- rhombohedral Al$_{2}$S$_{3}$ (aluminium sulphide) (space group R-3c): r2SCAN+rVV10 ρ 2.92 g/cm³, formation energy with respect to competing phases 27 meV per atom, cohesive energy (E$_{coh}$) 4.57 eV/atom [experimental value: density = 2.36 g/cm³ (γ); Al2S3 (P61): cohesive energy = 4.59 eV per atom (heats of formation)]
- Co5Pt4 (space group Cmcm): r²SCAN magnetic moment per atom 1.27 μB/atom
- tetragonal Ba$_{4}$Ti$_{8}$As$_{8}$O$_{3}$ (space group P4/mmm): r²SCAN volume per atom 21.0 Å³/atom
- triclinic Na$_{10}$H(CH$_{3}$)(CN$_{2}$)$_{4}$ (space group P-1): r2SCAN+rVV10 volume per atom 12.1 Å³/atom
- La6UN8 (space group Fm-3m): r²SCAN magnetic moment per atom 0.00 μB/atom
- Ca15Mg6Sb4As2S12 (space group C2/m), (010) surface: r2SCAN+rVV10 surface energy per unit area 0.84 J m-2
- MnCo2As (space group Fm-3m): r²SCAN K$_{0}$ 197 GPa
- HfI4 (space group C2/c): r2SCAN+rVV10 K$_{0}$ 12 GPa
- monoclinic Tl$_{2}$GeO$_{3}$ (space group P2$_{1}$/c): r²SCAN ρ 7.79 g/cm³, formation energy with respect to competing phases 26 meV per atom, cohesive energy (E$_{coh}$) 4.08 eV/atom
- tetragonal CuPS$_{3}$ (space group P4$_{2}$/mnm): HSE06 heat of formation -0.32 eV/atom
- Sn3O4F4 (space group P-1): r2SCAN+rVV10 ρ 5.94 g/cm³, cohesive energy (E$_{coh}$) 4.55 eV/atom
- trigonal Mg$_{4}$Nb$_{2}$O$_{9}$ (space group P-3c1): r²SCAN volume per atom 10.8 Å³/atom [experimental value: volume = 10.79 Å³/atom (diffraction)]
- monoclinic CaTh(PO$_{4}$)$_{2}$ (calcium thorium phosphate) (space group P2$_{1}$): r²SCAN ρ 5.28 g/cm³, formation energy with respect to competing phases 17 meV per atom, cohesive energy (E$_{coh}$) 6.33 eV/atom [experimental value: density = 5.26 g/cm³ (brabantite, calculated from X-ray cell, unheated)]
- triclinic La$_{8}$Mg$_{4}$Ga$_{2}$Ge$_{2}$O$_{23}$ (space group P1): r2SCAN+U shear elastic modulus 81 GPa, Young's modulus E 206 GPa
- rhombohedral NaLiTlMgSbSe$_{4}$ (space group R3m), (0001) surface plane: r2SCAN+rVV10 surface energy per unit area 0.31 J m-2
- tetragonal ZnPdSe$_{2}$ (space group P4$_{2}$/mmc), (100) surface plane: r²SCAN surface energy per unit area 0.53 J m-2
- Ni6V2O9 (space group C2/m): HSE06 calculated direct gap E$_{g}$^dir 3.16 eV, ρ 6.06 g/cm³, formation energy with respect to competing phases 27 meV per atom
- orthorhombic Ta$_{2}$WC$_{3}$ (space group Pnma): r²SCAN ρ 14.79 g/cm³, formation energy with respect to competing phases 57 meV per atom, cohesive energy (E$_{coh}$) 8.25 eV/atom, total density of states (TDOS) at E$_{F}$ 0.13 per eV per atom
- ThRu (space group Pm-3m): r²SCAN ρ 12.37 g/cm³, cohesive energy (E$_{coh}$) 6.45 eV/atom, total density of states (TDOS) at E$_{F}$ 0.311 per eV per atom
- monoclinic Sr$_{3}$SnI$_{2}$ (space group C2/m): r2SCAN+rVV10 magnetic moment per atom 0.00 μB/atom
- cubic TlBiS$_{2}$ (thallium bismuth disulfide) (space group Fd-3m): r²SCAN K$_{0}$ 49 GPa [experimental value: TlBiS2 (R-3m): bulk modulus = 37.65 GPa (powder, equation of state under pressure)]
- monoclinic Ta$_{36}$InSi$_{17}$C$_{18}$ (space group Cm), (110) surface plane: r²SCAN surface energy per unit area 1.87 J m-2
- La2Hf (space group I4/mmm): r2SCAN+rVV10 magnetic moment per atom 0.00 μB/atom
- Ti2SnO5 (space group Pbam): r²SCAN ρ 4.93 g/cm³, formation energy with respect to competing phases 105 meV per atom, cohesive energy (E$_{coh}$) 6.09 eV/atom